Computed values

## SrTiO3 (strontium titanium trioxide) in R3m, no. 160, +1.5% equibiaxial strain in (11-20)
GW (G0W0 from PBE) results
remark: doubtful: the cells may differ in a second way, such as a distortion that only some of them made, so their differences needn't come from the stated change
computed direct gap E_g,dir: 4.357 eV
measured: unstrained SrTiO3 (cubic perovskite, Pm-3m): smallest direct gap 3.77 eV (single crystal, 300 K, spectroscopic ellipsometry)